Simulation summary

With PET-OMat-S (machine-learned potential), we obtain for HfZr<sub>2</sub>NbO<sub>8</sub> in I-42m (remark: without LO-TO splitting) a highest Γ-point phonon frequency of 662 cm-1.
With rigid-ion Morse (force field), we obtain for SrAl<sub>2</sub>ZrO<sub>6</sub> in R32 (remark: without LO-TO splitting) a highest Γ-point phonon frequency of 903 cm-1.
When SnO2 (rutile, P42/mnm) is measured, the highest zone-centre phonon is 782 cm⁻¹ (single crystal, B2g, Raman active). With SevenNet-l3i5+D3(BJ) (machine-learned potential), we obtain for SnO<sub>2</sub> in P3<sub>1</sub>21 (remark: without LO-TO splitting) a highest Γ-point phonon frequency of 719 cm-1.
With PET-OMat-S (machine-learned potential), we obtain for Fe<sub>2</sub>Co<sub>3</sub>Pt<sub>3</sub> in P-4m2 (remark: without LO-TO splitting) a highest Γ-point phonon frequency of 246 cm-1.
With GGA-PBEsol, we obtain for CaTiO<sub>3</sub> in Pm-3m (on the lattice of SrTiO3) (remark: without LO-TO splitting) a highest Γ-point phonon frequency of 540 cm-1.
With rVV10, we obtain for GeCr2SiS6 in R3 (remark: not the ground state; without LO-TO splitting) a highest Γ-point phonon frequency of 488 cm-1.
With PET-OMAD-S (machine-learned potential), we obtain for BaIn<sub>2</sub> in P4/nmm (remark: without LO-TO splitting) a highest Γ-point phonon frequency of 125 cm-1.
Calculations on GeSi<sub>2</sub> in Imm2 (+1.6% biaxial strain in the (001) plane, other dimensions held) with r²SCAN (remark: without LO-TO splitting) yield a highest Γ-point phonon frequency of 469 cm-1.
With CHGNet 0.3.0 (machine-learned potential), we obtain for CsCl-type RuAl (-1.5% biaxial strain in the (001) plane) (remark: without LO-TO splitting) a highest Γ-point phonon frequency of 160 cm-1.
Calculations on Sc<sub>2</sub>PbSnO<sub>6</sub> in P4/mmm with SevenNet-l3i5 (machine-learned potential) (remark: without LO-TO splitting) yield a highest Γ-point phonon frequency of 685 cm-1.
Calculations on KYCr2O6 in P-6m2 with MACE-MPA-0 (machine-learned potential) (remark: without LO-TO splitting) yield a highest Γ-point phonon frequency of 699 cm-1.
With MACE-MPA-0+D3(BJ) (machine-learned potential), we obtain for CuAlBr<sub>4</sub> in C2/m (remark: without LO-TO splitting) a highest Γ-point phonon frequency of 334 cm-1.
With MEAM (force field), we obtain for Ni<sub>5</sub>Pd<sub>3</sub> in I4/mmm (remark: without LO-TO splitting) a highest Γ-point phonon frequency of 275 cm-1.
Experimentally, Si0.75Ge0.25 (diamond-type random alloy, Fd-3m) has a highest zone-centre phonon of 502 cm⁻¹ (film, 300 K, Raman scattering). With GGA-PBE, we obtain for GeSi3 in R3m (remark: without LO-TO splitting) a highest Γ-point phonon frequency of 482 cm-1.
With MACE-MPA-0+D3(BJ) (machine-learned potential), we obtain for In<sub>2</sub>GaAlO<sub>6</sub> in Cm (remark: without LO-TO splitting) a highest Γ-point phonon frequency of 721 cm-1.
With r²SCAN, we obtain for ScInN<sub>2</sub> in R-3m (remark: without LO-TO splitting) a highest Γ-point phonon frequency of 600 cm-1.
Calculations on In<sub>4</sub>TeSe<sub>2</sub>S in P3m1 with PET-OMat-S+D3(BJ) (machine-learned potential) (remark: without LO-TO splitting) yield a highest Γ-point phonon frequency of 243 cm-1.
Calculations on cubic K<sub>3</sub>Bi in Fm-3m with r²SCAN (remark: without LO-TO splitting) yield a highest Γ-point phonon frequency of 112 cm-1.
When unstrained ThO2 (Fm-3m) is measured, the highest zone-centre phonon is 465.7 cm⁻¹ (Raman). With PBEsol+D3(BJ)-ATM, we obtain for ThO<sub>2</sub> in Fm-3m (-2% biaxial strain in the (001) plane) (remark: without LO-TO splitting) a highest Γ-point phonon frequency of 491 cm-1.
With MACE-MPA-0 (machine-learned potential), we obtain for a 2D form of HfSeTe (+1.5% biaxial strain in its plane) (remark: without LO-TO splitting) a highest Γ-point phonon frequency of 190 cm-1.
With GGA-PBE, we obtain for LaLi2In in Fm-3m (at 0.5 GPa) (remark: without LO-TO splitting) a highest Γ-point phonon frequency of 310 cm-1.
With PET-OMat-S (machine-learned potential), we obtain for ZrHf3Si4 in Pmm2 (remark: without LO-TO splitting) a highest Γ-point phonon frequency of 346 cm-1.
With SevenNet-l3i5 (machine-learned potential), we obtain for MnHfO3 in R3c (remark: without LO-TO splitting) a highest Γ-point phonon frequency of 722 cm-1.
With MACE-MPA-0 (machine-learned potential), we obtain for δ-HfN (at 3 GPa) (remark: without LO-TO splitting) a highest Γ-point phonon frequency of 406 cm-1.
With PET-OMAD-S (machine-learned potential), we obtain for NbTa<sub>2</sub>CN<sub>2</sub> in P-6m2 (remark: without LO-TO splitting) a highest Γ-point phonon frequency of 654 cm-1.
With PET-OMAD-S (machine-learned potential), we obtain for Sn<sub>2</sub>GeSi<sub>7</sub> in R3m (remark: without LO-TO splitting) a highest Γ-point phonon frequency of 472 cm-1.
Calculations on Ge2SSe in R-3m with PET-OMat-S (machine-learned potential) (remark: without LO-TO splitting) yield a highest Γ-point phonon frequency of 178 cm-1.
With PET-MAD-S 1.6 (machine-learned potential), we obtain for TaN in P-6m2 (on the lattice of WN) (remark: without LO-TO splitting) a highest Γ-point phonon frequency of 559 cm-1.
Calculations on K<sub>4</sub>HI<sub>3</sub> in P4/mmm with GGA-PBEsol (remark: without LO-TO splitting) yield a highest Γ-point phonon frequency of 495 cm-1.
With GGA-PBEsol, we obtain for SrLaInO<sub>4</sub> in I4mm (remark: without LO-TO splitting) a highest Γ-point phonon frequency of 704 cm-1.
Calculations on KLiTa2O6 in Amm2 with SevenNet-0 (machine-learned potential) (remark: without LO-TO splitting) yield a highest Γ-point phonon frequency of 841 cm-1.
Calculations on Cr3Fe3Sn2 in P-6m2 with MACE-MPA-0 (machine-learned potential) (remark: without LO-TO splitting) yield a highest Γ-point phonon frequency of 256 cm-1.